DFT results

hexagonal MoPZr (#189), +1.6% biaxial strain in the (0001) plane, other dimensions held by PBE -> total DOS at the Fermi energy 0.436 states/eV per atom
cubic NbN (niobium nitride) (#225) by PBE -> N(E) within ~0.2 eV of E_F 0.501 states/eV per atom, ΔE (vs. I41md phase) 148.0 meV/atom
MgTiO3 (C2/m) by PBEsol -> cell length a 11.16 angstrom, length of lattice vector b 2.937 angstrom, lattice parameter c 6.559 angstrom, mass per unit volume 3.833 g/cm³, mean nearest-neighbour distance 1.894 angstrom, β angle of the conventional unit cell 104.5 degrees; vs lab value: MgTiO3 (geikielite, R-3): density = 3.976 g/cm³ (single crystal, natural mineral, may contain a little Fe, specific gravity)
ordered Bi2Se0.5S2.5, freestanding sheet by PBEsol0 -> calculated electronic band gap 2.36 eV
V3O4 (Fd-3m), -1.2% biaxial strain in the (001) plane by PBEsol -> mass per unit volume 4.914 g/cm³, mean nearest-neighbour distance 1.952 angstrom, first-shell V bond distance (max.) 2.051 angstrom, relative change in the (001) interplanar spacing 4.960 %
monoclinic BeCd2Se4Zn (#6), +1.5% biaxial strain in the (100) plane by revPBE -> m_e* 0.11 m_0
cubic Cr4FeS8Zn (#216) by PBE (remark: not the ground state) -> net magnetic moment μ 1.12 Bohr magnetons per atom
rhombohedral CCrNNb (#160) by PET-OMat-S (machine-learned potential) -> elastic stiffness coefficient c44 42.68 GPa, Poisson's ratio ν_H in the Hill approximation 0.353, longitudinal sound velocity v_l (polycrystalline) 7.251 km/s, S-wave velocity of the polycrystalline material 3.454 km/s, Θ_D (elastic) 534.5 K
orthorhombic O3PdSr2 (#71) by PBE -> lowest optical phonon frequency at Γ (imaginary shown as negative) -142.5 1/cm
HfVCd (I4mm) by AM05 -> calculated electronic band gap 0.00 eV
rutile titanium dioxide by GFN1-xTB (tight binding) -> lowest optical phonon frequency at Γ (imaginary shown as negative) -173.8 1/cm
trigonal AlIn5N6 (#157) by PBE -> E_form -0.13 eV per atom
rhombohedral Be3HgS2Se2 (#160) by PET-OMat-S (machine-learned potential) -> bulk modulus 66 GPa
La2Sb (I4/mmm), +2% biaxial strain in the (001) plane by PBE -> average volume per atom 33.8 Å3/atom; vs lab value: unstrained La2Sb (I4/mmm): volume = 32.32 Å³/atom (diffraction)
trigonal AgCr2K3O8 (#164) by r2SCAN -> calculated electronic band gap 2.40 eV
orthorhombic NbO8V3 (#65), +3.38% shear strain between [001] and [010] by r2SCAN -> N(E) within ~0.4 eV of E_F 0.377 states/eV per atom, spin polarization near E_F 99.67 %, largest local spin magnetic moment μ_spin 1.386 μB